{"compound": "TaPtSe4", "space_group": "P2/m", "method": "r2SCAN+D3(BJ)", "atomic volume [A^3/atom]": 22.7}
{"compound": "ordered MgSb0.5As1.5", "space_group": "Cmc21", "system": "at p = 2 GPa", "method": "DFT-PBEsol", "atomic volume [A^3/atom]": 26.4}
{"compound": "Ta4Os2NiPdSn4", "space_group": "I-4", "method": "DFT-r2SCAN", "atomic volume [A^3/atom]": 19.4}
{"compound": "Ti2MnIr2NiAl2", "space_group": "P-4m2", "method": "DFT-PBEsol", "atomic volume [A^3/atom]": 13.2}
{"compound": "YAl", "space_group": "Cmcm", "method": "MACE-MPA-0 (machine-learned potential)", "atomic volume [A^3/atom]": 24.4}
{"compound": "silver oxide (Ag2O)", "space_group": "R-3m", "method": "DFT-r2SCAN", "atomic volume [A^3/atom]": 14.3, "measured": "Ag2O (Pn-3m): volume = 17.98 Å³/atom (diffraction)"}
{"compound": "NbFe2Al", "space_group": "P4/mmm", "method": "DFT-r2SCAN", "atomic volume [A^3/atom]": 12.8}
{"compound": "Cd4HgZnTe6", "space_group": "P3m1", "system": "+1% uniaxial strain along [0001]", "method": "DFT-PBEsol", "atomic volume [A^3/atom]": 33.4}
{"compound": "Cr2Pt2AgAu3", "space_group": "Fmmm", "method": "r2SCAN+rVV10", "atomic volume [A^3/atom]": 15.9}
{"compound": "LiNbIrAl", "space_group": "F-43m", "method": "SCAN+rVV10", "atomic volume [A^3/atom]": 14.1}
{"compound": "chalcopyrite CuBSe2", "system": "biaxially strained by -0.5% in the (100) plane", "method": "PET-OMat-S (machine-learned potential)", "atomic volume [A^3/atom]": 17.1}
{"compound": "Cd2Al2SiGeO8F2", "space_group": "C2", "system": "-0.8% uniaxial strain along [010]", "method": "DFT-HSE06", "atomic volume [A^3/atom]": 11.0}
{"compound": "SiGe7", "space_group": "P-4m2", "system": "-1.5% uniaxial strain along [001]", "method": "AM05", "atomic volume [A^3/atom]": 22.6}
{"compound": "Al4SiC4", "space_group": "P63mc", "system": "+2% [0001] uniaxial strain", "method": "DFT-PBEsol", "atomic volume [A^3/atom]": 11.4, "measured": "unstrained Al4SiC4 (P63mc): volume = 11.20 Å³/atom (298 K, diffraction)"}
{"compound": "HfMnAu6", "space_group": "C2/m", "system": "+2.4% [010] uniaxial strain", "method": "DFT-PBEsol", "atomic volume [A^3/atom]": 17.1}
{"compound": "Ta2InSe2S2", "space_group": "Cc", "system": "ordered, space group Cc, 71% unlike pairs", "method": "DFT-r2SCAN", "atomic volume [A^3/atom]": 24.3}
{"compound": "PtAgRu6", "space_group": "P2/m", "method": "DFT-r2SCAN", "atomic volume [A^3/atom]": 14.2}
{"compound": "Sc2Bi2TeSe", "space_group": "P4mm", "method": "DFT-PBEsol", "atomic volume [A^3/atom]": 25.3}
{"compound": "MnPt5Zn4", "space_group": "P4/mmm", "method": "DFT-PBEsol", "atomic volume [A^3/atom]": 14.1}
{"compound": "Nb2B3", "space_group": "Cmcm", "method": "DFT-r2SCAN", "atomic volume [A^3/atom]": 10.1}
{"compound": "Ca2MnGeSi2", "space_group": "Fddd", "method": "DFT-PBE", "atomic volume [A^3/atom]": 21.5}
{"compound": "copper aluminate spinel", "method": "PET-OMat-S (machine-learned potential)", "atomic volume [A^3/atom]": 9.7, "measured": "volume = 9.40 Å³/atom (diffraction)"}
{"compound": "Zr4GaSi", "space_group": "I422", "method": "DFT-HSE06", "atomic volume [A^3/atom]": 19.8}
{"compound": "HfZr3Ti4Ge4", "space_group": "Amm2", "system": "biaxially strained by -2.4% in the (010) plane", "method": "PET-OMat-S (machine-learned potential)", "atomic volume [A^3/atom]": 17.4}